Simulation summary

r2SCAN meta-GGA predicts that Sr$_{2}$LaTaSe$_{6}$ (#148) has a computed smallest direct gap of 1.122 eV. r2SCAN meta-GGA gives zinc sulphide (ZnS) (#186) (at p = 2.5 GPa) a change in volume of -2.933 %. HSE06 hybrid DFT predicts that SrMg$_{2}$P$_{2}$O$_{8}$ (#148) has a computed band gap of 7.4 eV. Measurements on SnSe2 (P-3m1) find a band gap of 1.0 eV (n-type). r2SCAN+rVV10 gives CdI2-type tin(IV) selenide a computed band gap of 0.9 eV. DFT-LDA gives BaAs$_{2}$Sb (#12) a formation energy of -0.6 eV/atom. MACE-MPA-0 (machine-learned potential) gives BeAg2GeO4 (I-4) a bulk modulus of 105 GPa. HSE06 hybrid DFT gives Zn2SSe (P-4m2) a volume of 22 Å³/atom. r2SCAN meta-GGA predicts that CaMgSbH (#129) has a hole mass (harmonic mean over directions) of 0.459 m_e. r2SCAN-L gives Cs$_{4}$KF$_{5}$ (#79) (remark: doubtful) a hole mass (harmonic mean over directions) of 2.200 m_e. GGA-PBEsol gives SrCa$_{3}$Ag$_{6}$Al$_{2}$ (#160) a density of states within about 0.4 eV of the Fermi level of 0.507 states/eV per atom. AM05 predicts that Cd2SeS (P-4m2) (1 + 1 superlattice) has a volume of 27 Å³/atom. HSE06 hybrid DFT predicts that Ta$_{3}$WO$_{6}$ (#146) has a formation energy of -1.9 eV/atom. SevenNet-0 (machine-learned potential) predicts that WPt5 (P-62m) (+1% uniaxial strain along [1-100]) (remark: without LO-TO splitting) has a highest zone-center phonon of 126 cm-1. PET-OMat-S (machine-learned potential) gives YPtPdIn (#216) a lowest optical phonon at the zone centre (negative if imaginary) of 55.37 cm⁻¹. r2SCAN meta-GGA gives MgLi2SnS4 (I-42m) a highest zone-centre vibration of the computed cell of 372.1 cm⁻¹. r2SCAN meta-GGA predicts that K4InI3Br2 (C2/m) (+2% uniaxial strain along [010]) has a longest distance from In to its first shell of neighbours of 3.521 Å and a mean transverse strain of -0.212 %. sX-LDA predicts that PtSSe (#166) (+3.6% shear deformation between [1$\bar{1}$00] and [0001]) (remark: doubtful: the gap is so narrow that the bands may be crossed or inverted) has a computed smallest direct gap of 0.895 eV. r2SCAN meta-GGA predicts that KNa2ZnH5 (Immm) (-1% biaxial strain in the (001) plane) has a volume of 13 Å³/atom. B1WC gives InAl$_{2}$GaP$_{4}$ (#25) an energy of mixing from InGa3P4 and InAl3P4 in the Pmm2 structure of 0.191 meV/atom. HSE06 hybrid DFT gives BaRh$_{3}$B$_{2}$ (#191) (-2% equibiaxial strain in (0001)) a density of states within about 0.2 eV of the Fermi level of 0.255 states/eV per atom, an energy relative to the unstrained cell of 15.63 meV/atom and a mean in-plane stress, positive in tension of -9.246 GPa. Experimentally, unstrained Li2O (Fm-3m) has a band gap of 8.0 eV. WC predicts that Li2O (P42/mnm) (+2% biaxial strain in the (001) plane) has a computed band gap of 3.2 eV. HISS predicts that Nb$_{4}$V$_{2}$C$_{3}$ (#157) has a volume of 13 Å³/atom. MS2 gives Sr2ZnCdO2Te2 (Cm) (remark: doubtful: it includes the strain energy of another functional's geometry) an energy of mixing from SrZnOTe and SrCdOTe in the Cmc21 structure of -5.600 meV/atom. GGA-PBEsol gives Sr$_{2}$LaFe$_{2}$RuO$_{9}$ (#164) a density of states within about 0.4 eV of the Fermi level of 0.345 states/eV per atom, a spin polarisation near the Fermi level of -27.62 %, a shear modulus (Hill average) of 92.38 GPa, a Young's modulus (Hill average) of 237.1 GPa, an elastic constant C11 of 300.9 GPa and an elastic constant C12 of 120.2 GPa.